formula	symmetry	case	method	remark	result	experiment
Cu3 Mg1 O4	#156	-	PET-OMat-S (machine-learned potential)	without LO-TO splitting	highest Γ-point phonon frequency 566 cm⁻¹	-
Hg2 Se3 Zn1	#5	-	SevenNet-0+D3(BJ) (machine-learned potential)	-	volume per atom 24.6 Å³/atom	-
B3 C3 Fe23	#160	-	DFT (PBE)	-	length of lattice vector a 7.442 Å; c-axis length 18.24 Å	-
As1 Br6 Cs2 Li1	#123	-	DFT (PBEsol)	doubtful	density of states N(E) averaged over approximately EF ± 0.2 eV 0.162 states/eV per atom	-
Ga1 N1	#194	under 1.5 GPa	DFT (PBE)	-	calculated minimum direct band gap 1.589 eV	Ga1 N1 (wurtzite, P63mc) at ambient pressure: band gap = 3.4 eV (optical)
gamma-Sn3N4	-	under 12 GPa	r2SCAN meta-GGA	-	volume per atom 12.5 Å³/atom	-
Al3B3N4Sb2	Cm	-	vdW-DF-C09	-	ΔEf -0.49 eV atom⁻¹	-
Co4 Fe3 Pt1	#65	+2.4% uniaxial deformation along [001], cell otherwise fixed	DFT (PBEsol)	-	density of states N(E) averaged over approximately EF ± 0.2 eV 0.655 states/eV per atom; spin polarisation in the vicinity of the Fermi level -50.52 %; largest on-site spin moment 2.771 Bohr magnetons; E_strain 6.587 meV atom⁻¹; stress along the uniaxial loading direction (positive for tension) 8.221 GPa	-
Ge1 Mg1 S6 Y2	#187	under 4 GPa	r2SCAN meta-GGA	-	density of states N(E) averaged over approximately EF ± 0.2 eV 0.324 states/eV per atom	-
Bi1 Sb1 Se1 Te2	#160	+3.6% biaxial strain in (0001), no Poisson relaxation	PBE+D3(BJ)	-	E_strain 23.37 meV atom⁻¹; avg. in-plane stress (+ = tension) 3.135 GPa	-
Nb1 O6 Rb2 Ta1	#6	-	MACE-MPA-0+D3(BJ) (machine-learned potential)	-	ΔEf -2.68 eV atom⁻¹	-
Ag3 Cu3 Sn2	#6	-0.8% uniaxial deformation along [001]	PET-OMat-S (machine-learned potential)	-	E_strain 0.144 meV atom⁻¹; stress along the uniaxial loading direction (positive for tension) -0.358 GPa	-
Ge2 Ni3 Pd1 Si2	#6	-	r2SCAN meta-GGA	-	volume per atom 13.3 Å³/atom	-
α-LiAlO2	-	under biaxial strain of +2.4% in the (0001) plane	HSE06@PBE	-	calculated minimum direct band gap 7.737 eV	-
CoAu2AgSn4	P2/m	-	DFT (PBEsol)	-	net magnetization 0.05 μB per atom	-
Fe6 Mn1 Pd1	#123	-	r2SCAN meta-GGA	-	net magnetization 2.62 μB per atom	-
Chevrel-phase Mo6PbS8	-	under biaxial strain of -3% in the (0001) plane	DFT (PBEsol)	-	lattice strain perpendicular to the (0001) planes 1.777 %	-
YTlBr4	Cmmm	+2.25% uniaxial strain along [001], other dimensions held	DFT-LDA	-	calculated minimum direct band gap 2.554 eV	-
Ge2 Se1 Te1	-	two-dimensional structure	RPBE	-	calculated band gap 0.85 eV	-
Al1 O6 Sc2 Y1	#146	-	DFT (PBEsol)	doubtful	hole effective mass mh* harmonically averaged over directions 2.268 m0	-
Ag3 As1 Ca3 P2	#174	-	DFT (PBE)	doubtful: it includes the strain energy of another functional's geometry	ΔEf -0.77 eV atom⁻¹	-
Bi1 Ge1 Pd6	#166	under biaxial strain of +1.5% in the (0001) plane	MACE-MPA-0 (machine-learned potential)	-	E_strain 4.642 meV atom⁻¹; avg. in-plane stress (+ = tension) 2.934 GPa	-
hexagonal WC	-	under biaxial strain of -4.5% in the (0001) plane	PET-OMat-S (machine-learned potential)	-	lowest q = 0 optical phonon frequency ν_opt (minus sign if imaginary) 626.8 cm⁻¹	-
rock-salt ZrC	Fm-3m	-	r2SCAN meta-GGA	without LO-TO splitting	highest Γ-point phonon frequency 406 cm⁻¹	zone-centre TO phonon = 434 cm⁻¹ (zone-centre optical mode, TO and LO not distinguished)
Au2 Li1 Rb1	#123	-	r2SCAN meta-GGA	doubtful: it includes the strain energy of another functional's geometry	ΔEf -0.30 eV atom⁻¹	-
Cd2 S1 Te1	#156	-	DFT (PBEsol)	-	lowest q = 0 optical phonon frequency ν_opt (minus sign if imaginary) 26.11 cm⁻¹	-
Al3 Co2 Fe1 Ni2	#107	-0.8% uniaxial deformation along [100]	MACE-MPA-0 (machine-learned potential)	-	volume per atom 11.8 Å³/atom	-
Cd1 Se1 Te1 Zn1	#25	-	BLYP+D3	-	lowest q = 0 optical phonon frequency ν_opt (minus sign if imaginary) 37.42 cm⁻¹	-
Cd1 Hg5 Te6	#157	+1.5% [1-100]/[0001] shear strain	Stillinger-Weber (force field)	doubtful: the cell may not be fully relaxed	E_strain 0.330 meV atom⁻¹	-
Ca2TiRuO6	I4/m	-	MACE-MPA-0 (machine-learned potential)	-	ΔEf -2.61 eV atom⁻¹	-
Se2 Si1	#5	under biaxial strain of -1% in the (001) plane	DFT (PBE)	-	calculated band gap 1.43 eV	unstrained Se2 Si1 (phase not stated): band gap = 2.4 eV
La1 Lu1 O7 Si2	#5	-	SevenNet-0 (machine-learned potential)	-	lowest q = 0 optical phonon frequency ν_opt (minus sign if imaginary) 59.47 cm⁻¹	-